Computed values

At the r2SCAN level, TiNbGaC (P-3m1) shows a mean atomic volume of 14 Å3/atom.

According to N12, TaTi3C2 (Pm) has a mean atomic volume of 13 Å3/atom.

At the r²SCAN+rVV10+SOC level, Mg2Cd2HgTe5 (R3m) (P = 1.5 GPa) shows a mean atomic volume of 33 Å3/atom.

According to PBEsol, InAsO4 (I41/a) has a mean atomic volume of 11 Å3/atom.

At the MACE-MPA-0 (machine-learned potential) level, VFe2Ni9 (Immm) shows a mean atomic volume of 11 Å3/atom.

According to PBEsol, ordered In0.5Ga0.5N (P2/m) has a mean atomic volume of 11 Å3/atom.

According to SCAN+rVV10, ordered Mo0.25W0.75 (Immm) (biaxial ε∥ = -2%, (010) plane) has a mean atomic volume of 15 Å3/atom.

According to PET-MAD-S 1.6 (machine-learned potential), Ag5Al (P4/mmm) (P = 3 GPa) has a mean atomic volume of 16 Å3/atom.

At the HSE06 level, zinc silicon nitride (R-3m) shows a mean atomic volume of 9 Å3/atom.

At the r²SCAN+rVV10 level, Nb11Ru (Immm) shows a mean atomic volume of 17 Å3/atom.

At the r²SCAN+D3(BJ) level, RuGe2 (I4/mcm) shows a mean atomic volume of 15 Å3/atom.

At the LDA level, SrMg2P2 (P-3m1) shows a mean atomic volume of 22 Å3/atom.

According to PET-MAD-S 1.6+D3(BJ) (machine-learned potential), silver cyanide (R3m) (remark: doubtful: it relaxed to a cell whose proportions differ from the given one's by over 8%) has a mean atomic volume of 17 Å3/atom.

At the r²SCAN+rVV10 level, Y2ScRh3Ni6 (C2/m) shows a mean atomic volume of 14 Å3/atom.

According to PBEsol, TaMo2WN2 (P4mm) has a mean atomic volume of 12 Å3/atom.

According to PBEsol, lead(II) telluride (P63/mmc) has a mean atomic volume of 34 Å3/atom. Experiment gives PbTe (Fm-3m) a volume of 33.90 Å³/atom (diffraction).